RbFeSe2 (I-4m2); r2SCAN meta-GGA (remark: not the ground state; doubtful: it relaxed to a cell whose proportions differ from the given one's by over 8%); calculated E_g 0.00 eV
SiSSe (Cmmm), at 4 GPa; r2SCANh; calculated E_g 2.64 eV
MoSi2-type Au2Al (I4/mmm), +1% biaxial strain in the (001) plane; DFT-LDA; calculated E_g 0.00 eV [measured: unstrained Au2Al (phase not stated): band gap = 0 eV (metallic, no gap)]
ordered PbS0.5Se0.25Te0.25 (I-4m2), at 1 GPa; HSE06 hybrid DFT; calculated E_g 0.48 eV
Ti2VGe6 (C222); HSE06 hybrid DFT; calculated E_g 0.00 eV
ordered In0.5Al0.5P0.5Sb0.5 (Pmm2); HSE06 hybrid DFT; calculated E_g 0.87 eV
AlB2N3 (Cmc21); HSE06 hybrid DFT; calculated E_g 5.77 eV
Cu2SiS3 (Imm2), -1.5% biaxial strain in the (010) plane; r2SCAN+rVV10; calculated E_g 0.53 eV [measured: unstrained Cu2SiS3 (Cc): band gap = 2.56 eV (powder)]
MgGa4As4Se (R3m); evGW0@r2SCAN; calculated E_g 1.46 eV
ordered Mg0.125Zn0.875O (P3m1), +3% biaxial strain in the (0001) plane; DD-r2SCANH; calculated E_g 3.77 eV
KNa2Sc3Se6 (Cm); HISS+SOC; calculated E_g 2.59 eV
CuNiGe3O8 (Cm), -2.25% biaxial strain in the (100) plane; HSE06 hybrid DFT; calculated E_g 3.58 eV
CaNa2SiSTe3 (Cm), on the lattice of CaAg2SiSTe3; GW (G₀W₀@r2SCAN); calculated E_g 3.13 eV
MgNiO2 (Pmmm); DD-r2SCANH; calculated E_g 3.81 eV
BaPb3S4 (Cmmm), -0.8% uniaxial strain along [010]; HSE06 hybrid DFT; calculated E_g 1.33 eV
Ba2AlSi3 (Imm2), on the lattice of Ca2AlSi3; HSE06 hybrid DFT; calculated E_g 0.00 eV
orthorhombic yttrium indate; DSH+SOC; calculated E_g 5.42 eV [measured: YInO3 (P63cm): band gap = 3.8 eV (powder, diffuse reflectance edge)]
HfTiMoCo (P4mm), on the lattice of HfTiMoPt; WC; calculated E_g 0.00 eV
PbMg3SeTe3 (Pmm2); HISS; calculated E_g 1.97 eV
Al2B4N5Sb (R3), on the lattice of Al2B4N5As; HSE06 hybrid DFT; calculated E_g 3.58 eV
Ra2MgCaSe4 (P2/m), on the lattice of Ba2MgCaSe4; M06-SX; calculated E_g 2.60 eV
Li2InScSe3S (P1); HSE06 hybrid DFT; calculated E_g 3.25 eV
NaAuC2 (C2/m); vdW-DF2; calculated E_g 1.48 eV
ordered PbSe0.8Te0.2 (R-3m), +2% biaxial strain in the (0001) plane, other dimensions held; HISS+SOC; calculated E_g 0.28 eV
AlB2-type zirconium boride (P6/mmm), -1% biaxial strain in the (10-10) plane; MS1; calculated E_g 0.00 eV
lead hafnium oxide (PbHfO3) (Ima2); DD-r2SCANH; calculated E_g 3.92 eV [measured: PbHfO3 (perovskite, Pbam): band gap = 3.4 eV (optical measurement)]
InGa2P3 (I-4m2); HSEsol; calculated E_g 1.99 eV
WTa3C4 (Amm2); DFT-LDA; calculated E_g 0.00 eV
Pb3Zn2Se5 (R3m), on the lattice of Pb3Zn2S5; HSE06 hybrid DFT; calculated E_g 0.76 eV
Zn6SnO8 (Fm-3m); LC-ωPBE; calculated E_g 8.14 eV
Hf3NbSn2 (Amm2); DFT (PBEsol) (remark: doubtful: it relaxed to a cell whose proportions differ from the given one's by over 8%); calculated E_g 0.00 eV
HfZrCS (P-6m2); rSCAN; calculated E_g 0.00 eV